First-principles data

Compound & Symmetry & Case & lab value & Functional & Remark & Result \\
\hline
orthorhombic Ca$_3$VN$_3$ (calcium vanadium nitride) & #63 & - & - & DFT-HSE06 & - & calculated minimum direct band gap 1.88 eV \\
FeCo5Ga2 & I4/mmm & - & - & DFT-r2SCAN & - & shear modulus 92 GPa; modulus of elasticity in tension 235 GPa \\
zinc-blende GaBi(110) & - & - & - & r2SCAN+D4 & - & γ$_{surf}$ 0.5 J m⁻² \\
orthorhombic Li$_2$MgH$_4$ (lithium magnesium hydride) & #55 & - & - & the RPA on a reaction (on r2SCAN's orbitals, with some energies from r2SCAN) & from its rivals & average H$_2$ desorption energy for complete release (RPA) 1.34 eV per molecule \\
Ti2VPd & Fm-3m & - & - & DFT-r2SCAN & - & volume 15 Å³ per atom \\
hexagonal YCo$_3$B$_2$ (yttrium cobalt boride) & #191 & no spin & YCo3B2 (P6/mmm): volume 11.18 Å³/atom (diffraction) & DFT-r2SCAN & - & volume 11 Å³ per atom \\
orthorhombic Sr$_3$CaS$_4$ (strontium calcium sulfide) & #65 & - & - & DFT-HSE06 & - & calculated VBM–CBM gap 3.4 eV \\
tetragonal intermetallic TaIr$_2$Zn & #139 & - & - & DFT-r2SCAN & - & magnetic moment per atom 0.0 μB/atom \\
Fe3Al2B2 & Cmmm & - & - & DFT-r2SCAN & - & volume 10 Å³ per atom \\
YWC2 & Pnma & (001) surface & - & DFT-r2SCAN & - & vacuum work function 4.4 eV \\
YPt2Zn4 & P42/mnm & - & - & DFT-r2SCAN & - & volume 17 Å³ per atom \\
tetragonal intermetallic Fe$_2$Ir(101) & #139 & - & - & DFT-r2SCAN & - & γ$_{surf}$ 2.7 J m⁻² \\
brucite-type Ni(OH)$_2$ & - & - & bulk modulus 88 GPa & r2SCAN+U+rVV10 & - & bulk modulus B$_0$ 73 GPa \\
Cs6OCl4 & R-3c & - & - & Slack's formula on r2SCAN's elastic constants & - & Slack-model lattice thermal conductivity κ$_L$ at 300 K 0.4 W m⁻¹ K⁻¹ \\
Ba2MgSeO6 & Fm-3m & - & - & AFQMC on cohesion (with the RPA's size correction) & - & AFQMC cohesive energy 4.76 eV/atom; correlation share of E$_{coh}$ 47 % \\
tetragonal SrCaS$_2$ (strontium calcium sulfide) & #123 & - & - & DFT-r2SCAN & - & formation enthalpy -2.4 eV/atom \\
orthorhombic Na$_2$NiO$_2$ (sodium nickel oxide) & #36 & - & - & r2SCAN+U & - & magnetic moment per atom 0.0 μB/atom \\
orthorhombic intermetallic Y$_5$Sn$_2$Bi$_2$ & #64 & - & - & r2SCAN+rVV10 & - & volume 29 Å³ per atom \\
D03 Fe$_3$Ga & - & double counting: fixed, bands: r2scan, kelvin: 600 & - & r2SCAN+DMFT at 600 K with a fixed double counting, paramagnetic & - & charge gap of the paramagnetic DMFT solution 0.0 eV; largest long-time local moment (z component, paramagnetic DMFT) 2.32 μB; largest instantaneous local magnetic moment along one axis from DMFT 2.62 μB \\
orthorhombic FeTi$_2$O$_5$ (iron titanium oxide) & #63 & - & - & derived from the RPA on the spins' coupling (on r2SCAN+U's orbitals) & - & absolute RPA energy difference between the ferromagnetic state and the lowest-energy competing magnetic order 14 meV per magnetic atom \\
tetragonal intermetallic MgZr$_3$Zn$_4$(100) & #139 & - & - & DFT-r2SCAN & - & γ$_{surf}$ 1.6 J m⁻² \\
monoclinic LaBi$_2$O$_4$Cl & #14 & start: HSE06 & band gap 2.79 eV (powder, optical absorption edge) & GW (G0W0 from HSE06) & - & calculated VBM–CBM gap 4.1 eV \\
orthorhombic Ca$_3$AlAs$_3$ (calcium aluminum arsenide) & #62 & - & - & diffusion Monte Carlo on cohesion (with LDA's fixed nodes) & - & cohesive energy E$_{coh}$ from diffusion quantum Monte Carlo 3.70 eV/atom \\
CrB-type LaGa & - & - & - & DFT-r2SCAN & - & formation enthalpy -0.7 eV/atom \\